NiPb3 (space group Pnma) was studied in r2SCAN meta-GGA, where its average volume per atom equals 26 A^3/atom.
HfW2O8 (space group P213) was studied in r2SCAN meta-GGA, where its average volume per atom equals 18 A^3/atom.
Sr2ZrTiN4 (space group P4/nmm) was studied in r2SCAN meta-GGA, where its average volume per atom equals 16 A^3/atom.
ordered Mg0.125Zn0.875O (space group Cm) was studied in r2SCAN meta-GGA, where its average volume per atom equals 12 A^3/atom.
Pd2ZnAl (space group Fm-3m) was studied in r2SCAN meta-GGA, where its average volume per atom equals 14 A^3/atom.
WMoC2 (space group P-6m2) was studied in r2SCAN meta-GGA, where its average volume per atom equals 10 A^3/atom.
Within HSE06 hybrid DFT, Na2CdSiS4 (space group I-42m) is found to have an average volume per atom of 24 A^3/atom.
Within r2SCAN meta-GGA, LaBiAl2O6 (space group R3) is found to have an average volume per atom of 11 A^3/atom.
Within r2SCAN meta-GGA, Li48MoO22N (space group Pm) is found to have an average volume per atom of 8 A^3/atom.
Within r2SCAN+rVV10, MgGeO3 ilmenite is found to have an average volume per atom of 10 A^3/atom. Experimentally, it has a volume of 9.67 Å³/atom (diffraction).
Within r2SCAN meta-GGA, Sr2BiFeSb2O12 (space group P312) is found to have an average volume per atom of 14 A^3/atom.
Within r2SCAN+rVV10, GaTaW8Se3S15 (space group P-3m1) is found to have an average volume per atom of 19 A^3/atom.
Ti2NbAu2B4 (space group C2/m) was studied in r2SCAN meta-GGA, where its average volume per atom equals 12 A^3/atom.
Within r2SCAN meta-GGA, Zr6CuAu2 (space group Fmmm) is found to have an average volume per atom of 21 A^3/atom.
Zn8(NH2)3(OH)2F11 (space group P1) was studied in HSE06 hybrid DFT, where its average volume per atom equals 12 A^3/atom.
YScO3 (space group R3c) was studied in HSE06 hybrid DFT, where its average volume per atom equals 13 A^3/atom.
Within r2SCAN+rVV10, Ba4Zn5As4O3 (space group Pmna) is found to have an average volume per atom of 21 A^3/atom.
Within HSE06+D3, BSe (space group P63mc) is found to have an average volume per atom of 15 A^3/atom.
Within r2SCAN0, Ba7Ca8SnO16 (space group Pmn21) is found to have an average volume per atom of 17 A^3/atom.
TmCuO2 (space group P2/c) was studied in r2SCAN meta-GGA, where its average volume per atom equals 14 A^3/atom.
K2Ba2(O2)3 (space group C2/m) was studied in HSEsol, where its average volume per atom equals 17 A^3/atom.
Within r2SCAN meta-GGA, Ag3Cd2Al3 (space group P3m1) is found to have an average volume per atom of 18 A^3/atom.
Sr4Bi2ScAlO12 (space group P-1) was studied in r2SCAN+rVV10, where its average volume per atom equals 13 A^3/atom.
Nb2CBi2 (space group R-3m) was studied in r2SCAN+rVV10, where its average volume per atom equals 21 A^3/atom.